r2SCAN+rVV10 run on MgZn2-type ScFe2 finished: cohesion energy = 4.83 eV per atom
DD-RSH-CAM with spin-orbit coupling run on cubic CsSnCl3 [Pm-3m], on the r2SCAN+rVV10 structure finished: theoretical E_g^dir = 1.20 eV; vs measured: optical gap 2.83 eV (at room temperature, by diffuse reflectance, on a powder)
vdW-DF3-opt2 run on Mn2Al3Si3O11(OH)3 [#11] finished: G_iso = 78.3 GPa, effective isotropic Young modulus Y = 198 GPa, effective isotropic Poisson ratio = 0.264, C11 = 223 GPa, C12 = 90.9 GPa, C13 = 84.6 GPa
PBE+U run on BaFe2Se3 [Pnma] (remark: in its own antiferromagnetic order) finished: magnetic moment per atom = 0.00 μB/atom
LDA run on ScAg2 [#139] finished: V/N = 17.3 Å³/atom
optB88-vdW run on RbTbSe2 [#166] finished: V/N = 30.7 Å³/atom; vs measured: volume 30.37 Å³/atom (153 K, diffraction)
BLYP run on HoAu2 [#139] finished: V/N = 22.4 Å³/atom; vs measured: volume 20.15 Å³/atom (diffraction)
rev-vdW-DF2 run on Li2B4O7 [I41cd] finished: G_iso = 43.9 GPa, effective isotropic Young modulus Y = 96.1 GPa, effective isotropic Poisson ratio = 0.0949, C11 = 128 GPa, C12 = -4.2 GPa, C13 = 23.3 GPa; vs measured: C11 127.6 GPa (single crystal, 298 K, plate resonance), C12 1.5 GPa (tetragonal), C13 29.7 GPa (single crystal, 298 K)
HSEsol run on Ba3Er2P4S16 [#60] finished: formation energy = -1.35 eV per atom
B3LYP run on BaGa2Si2O8 [#15] finished: formation energy = -2.79 eV per atom
HSEsol run on α-trimagnesium dibismuthide [#164] finished: theoretical energy band gap = 0.23 eV; vs measured: Mg3Bi2 (amorphous): optical gap 0.26 eV (film, 85 K, as deposited, unannealed, optical absorption)
HSEsol run on Sr3Cu2Sc2O5S2 [#139] finished: theoretical E_g^dir = 3.16 eV; vs measured: band gap 3.14 eV (undoped)